DFT results

| Formula | Symmetry | Case | Theory | Remark | Result | experiment |
|---|---|---|---|---|---|---|
| cubic B3AlN4 | P-43m, cubic | - | GW (G0W0@PBE) | - | calculated minimum direct band gap 5.120 eV | - |
| rock-salt HfN | Fm-3m | - | LDA+SOC | - | N(E) within ~0.2 eV of E_F 0.299 states/eV per atom; Fermi velocity averaged over the Fermi surface 10.83 10⁵ m/s | - |
| tetragonal SrCaGe2O6 | P4/mmm, tetragonal | - | PBE | - | atomic volume 11.1 A^3/atom | - |
| monoclinic ZrSr2CAs4 | C2/m, monoclinic | - | PET-MAD-S 1.6 (machine-learned potential) | - | ΔE_f -0.20 eV per atom | - |
| rhombohedral FeScLa2O6 | R-3, rhombohedral | 5 GPa | PBE | - | maximum site-projected spin moment 3.748 Bohr magnetons | - |
| hexagonal W3NbSe8 | P-6m2, hexagonal | fixed NbW3S8 cell | rev-vdW-DF2 | - | average nearest-neighbor distance ⟨d_NN⟩ 2.524 Å; mean distance between the selenium site and the 3 closest atoms 2.524 Å | - |
| orthorhombic Al4P2AsSb | Pmm2, orthorhombic | +1.5% uniaxial strain parallel to [100] | PBE | doubtful | orientationally averaged electronic relative permittivity ε_r,∞ 9.665; directionally averaged long-wavelength refractive index 3.109 | - |
| monoclinic AlGa3O6 | Cm, monoclinic | - | SevenNet-0 (machine-learned potential) | - | ΔE_f -2.18 eV per atom | - |
| orthorhombic Nb2Hf2ZrN5 | Imm2, orthorhombic | - | PBE | - | N(E) within ~0.2 eV of E_F 0.402 states/eV per atom | - |
| orthorhombic NbHfSrBaO6 | Pmmm, orthorhombic | - | MACE-MPA-0 (machine-learned potential) | - | atomic volume 14.3 A^3/atom | - |
| monoclinic RuPt5Ge2Si | Pm, monoclinic | - | MACE-MPA-0 (machine-learned potential) | - | ΔE_f -0.40 eV per atom | - |
| hexagonal STO | P6_3/mmc, hexagonal | - | PBEsol | - | atomic volume 12.2 A^3/atom | SrTiO3 (Pm-3m): volume 11.85 Å³/atom (diffraction) |
| rhombohedral ScSbSe2Te | R3m, rhombohedral | - | PBE+D3(BJ) | - | minimum optical phonon frequency ω_min at the Γ point (imaginary modes negative) 52.15 cm-1 | - |
| ilmenite-type zinc metastannate | R-3, rhombohedral | - | PBEsol | doubtful | lattice constant c 14.02 Å | a = 5.284, c = 14.091 Å (powder, X-ray diffraction) |
| trigonal Nb2SSe2Te | P3m1, trigonal | +1% biaxial (0001) strain at constant perpendicular cell length | optB88-vdW | - | N(E) within ~0.2 eV of E_F 1.039 states/eV per atom; E_strained − E_unstrained 2.635 meV atom⁻¹; mean in-plane stress (negative in compression) 1.687 GPa | - |
| tetrataenite (NiFe) | - | biaxial ε_∥ = -2%, (001) plane | RPBE | - | N(E) within ~0.2 eV of E_F 0.593 states/eV per atom; Fermi velocity averaged over the Fermi surface 4.912 10⁵ m/s; near-E_F spin polarization -31.92 %; maximum site-projected spin moment 2.608 Bohr magnetons | unstrained Fe0.5Ni0.5 (alloy, Fm-3m): ordered moment 2.54 μB (single crystal, for Fe, 300 K, disordered, neutron scattering) |
| cristobalite-type germania | P4_12_12, tetragonal | biaxial ε_∥ = +0.8%, (110) plane | PW91 | - | calculated energy band gap 3.48 eV | unstrained GeO2 (rutile, P42/mnm): band gap 4.68 eV (10 K, optical absorption) |
| trigonal RbCsI2 | P-3m1, trigonal | - | MACE-MPA-0 (machine-learned potential) | - | ΔE_f -1.64 eV per atom | - |
| AuCuMn2As2 | P-4m2 | - | PBE | - | ΔE_f 0.02 eV per atom | - |
| trigonal Au6Cs4S5 | P31m, trigonal | +1.5% uniaxial strain parallel to [0001] | r2SCAN | - | minimum optical phonon frequency ω_min at the Γ point (imaginary modes negative) 23.40 cm-1; orientationally averaged electronic relative permittivity ε_r,∞ 4.115; directionally averaged long-wavelength refractive index 2.029; refractive index difference n_e − n_o -0.252 | - |
| hexagonal tungsten phosphide | P-6m2, hexagonal | 10 GPa | PBE | - | atomic volume 14.1 A^3/atom | WP (Pnma) at ambient pressure: volume 14.39 Å³/atom (diffraction) |
| hexagonal TiHfN2 | P-6m2, hexagonal | - | PET-OMat-S (machine-learned potential) | - | minimum optical phonon frequency ω_min at the Γ point (imaginary modes negative) 156.2 cm-1 | - |
| orthorhombic Ni5PtCoMn | Pmmm, orthorhombic | - | PBE | - | atomic volume 11.9 A^3/atom | - |
| orthorhombic tridymite (silica) | C222_1, orthorhombic | +1.6% uniaxial strain parallel to [100] | SevenNet-l3i5+D3(BJ) (machine-learned potential) | - | minimum optical phonon frequency ω_min at the Γ point (imaginary modes negative) 49.63 cm-1 | - |
| rhombohedral ScIn3O6 | R-3, rhombohedral | R-3 configuration, 50% heteroatomic pairs | PW91 | - | calculated energy band gap 2.25 eV | - |
| rhombohedral TaTiSi2 | R-3m, rhombohedral | - | MACE-MPA-0 (machine-learned potential) | - | atomic volume 16.3 A^3/atom | - |
| LiAg3 | P63/mmc | +1% biaxial strain in the (0001) plane | LDA (VWN) | - | electronic DOS g(E_F) 0.317 states/eV per atom | - |
| YGaN2 | R-3m | - | PBEsol | without LO-TO splitting | ω_max(Γ) 586 cm-1 | - |
| BaSrTi2O6 | P4/mmm | - | rigid-ion Morse (force field) | - | atomic volume 12.4 A^3/atom | - |
| ZnAl2O4 spinel | Fd-3m | - | HSE06@PBE | - | calculated energy band gap 5.91 eV | - |
| tetragonal Ru2LaKSe6 | P4/mmm, tetragonal | - | MACE-MPA-0 (machine-learned potential) | - | stiffness matrix element C44 6.62 GPa | - |
| Mg2PtZn | P4/mmm | - | PBEsol | - | calculated energy band gap 0.00 eV | - |